Computed values

SnBiBaF7 (space group P-1, triclinic) / r²SCAN / volume per atom: 16.0 Å³/atom
GaCuCs4Te4 (space group I222, orthorhombic) / HSE06 / computed bandgap energy: 2.37 eV
NiCs2O3 (space group Pbcm, orthorhombic) / r²SCAN / bulk elastic modulus: 10 GPa
Ba2PtO2 (space group I4/mmm) / HSE06 / computed Eg (direct): 1.62 eV
AlIrCa4Si2 (space group I4/mcm, tetragonal) / r²SCAN / volume per atom: 22.3 Å³/atom
Bi2CaSiO6 (space group Cmc2_1, orthorhombic) / r2SCAN+rVV10 / net magnetization: 0.00 μB/atom
Mo2Fe4O9 (space group P-1, triclinic) / r2SCAN+U / ΔHf: -1.76 eV/atom
Os8ZrB (space group P-31m, trigonal) / the RPA on the bulk modulus (on r2SCAN's orbitals) / bulk modulus in the random-phase approximation: 343 GPa
Au3Mn2Sb3 (space group P4/mmm, tetragonal) / r2SCAN+rVV10 / maximum local magnetic moment: 4.11 Bohr magnetons / μ_0M_s: 0.00 T / Fermi-level spin polarization magnitude: 0.00 % / energy by which FM order is favored over the best competing order: -26 meV per magnetic atom
Bi2CoO5 (space group P21/c) / r2SCAN+U+rVV10 / ρ: 8.90 g/cm³ / energy above the lowest-energy combination of other phases: 25 meV per atom
Ga2Sc6O (space group Fm-3m, cubic) / PBEsol / ΔHf: -1.03 eV/atom
Ti6NiNa2N9 (space group C2/m, monoclinic) / r²SCAN / maximum local magnetic moment: 0.87 Bohr magnetons / μ_0M_s: 0.00 T / energy by which FM order is favored over the best competing order: -6 meV per magnetic atom
TaN (space group C2/m, monoclinic), without spin polarization / r²SCAN / volume per atom: 11.4 Å³/atom [measured: TaN (P6/mmm): volume 11.28 Å³/atom (diffraction)]
YLa2Se (space group P4/nmm, tetragonal) / r²SCAN / bulk elastic modulus: 39 GPa
Ga2ZnSiN4 (space group P3m1, trigonal) / r²SCAN / net magnetization: 0.00 μB/atom
AgMg3Sb3 (space group P3m1, trigonal) / r2SCAN+rVV10 / ΔHf: -0.32 eV/atom